First-principles data

Task: estimate the MACE-MPA-0 (machine-learned potential) result for PbCdSn₂S₄ [C2/m].
Answer: energy of formation -0.46 eV/atom

Task: estimate the LDA result for ordered Sn₀.₁Si₀.₄Ge₀.₅ [I4̄m2] (+0.5% uniaxial strain along [110]).
Answer: energy relative to the unstrained cell 0.184 meV/atom and uniaxial stress, positive in tension 0.543 GPa

Q: What does PBEsol give for β-ZnP₂O₆ (-0.5% uniaxial strain along [010])?
A: The volume is 13.4 Å³/atom.
In experiments on unstrained ZnP2O6 (Cc), the volume is 13.17 Å³/atom (293 K, diffraction).

Q: What does PET-MAD-S 1.6 (machine-learned potential) give for TlGaAlSb3 [P3m1]?
A: The lowest optical phonon at the zone centre (negative if imaginary) is 26.83 cm⁻¹.

Task: estimate the PET-OMat-S+D3(BJ) (machine-learned potential) result for HfSn₃S₃Se₅ [Pm].
Answer: lowest optical phonon at the zone centre (negative if imaginary) 22.76 cm⁻¹

Task: estimate the PBE result for ordered AlAs₀.₆₂₅Sb₀.₃₇₅ [Cm].
Answer: volume 25.9 Å³/atom

Q: What does PBE give for GeSi7 [Cmm2] (at 3 GPa)?
A: The longest distance from Si to its first shell of neighbours is 2.425 Å and the change in volume is -3.513 %.

Task: estimate the GFN1-xTB (tight binding) result for BAl₃P₂As₂ [Pmm2].
Answer: volume 19.1 Å³/atom

Q: What does PBE give for ordered Ti₀.₅Zr₀.₅O₂ [I4̄m2]?
A: The lowest optical phonon at the zone centre (negative if imaginary) is -168.7 cm⁻¹ and the mean electronic relative permittivity is 5.591.

Q: What does PBEsol give for ordered Ga₀.₅Al₀.₅N [P3m1] (+2% uniaxial strain along [11-20])?
A: The volume is 11.0 Å³/atom.

Task: estimate the HSE06@PBE result for a sheet of WMoS4 (+0.75% uniaxial strain in its plane, at right angles to a shortest lattice vector).
Answer: ionization energy 5.99 eV

Q: What does SevenNet-0 (machine-learned potential) give for MgCdNF [P3m1]?
A: The shear modulus (Hill average) is 19.64 GPa, the Young's modulus (Hill average) is 53.66 GPa, the elastic constant C11 is 95.70 GPa, the elastic constant C12 is 60.91 GPa, the elastic constant C13 is 44.21 GPa and the elastic constant C33 is 110.3 GPa.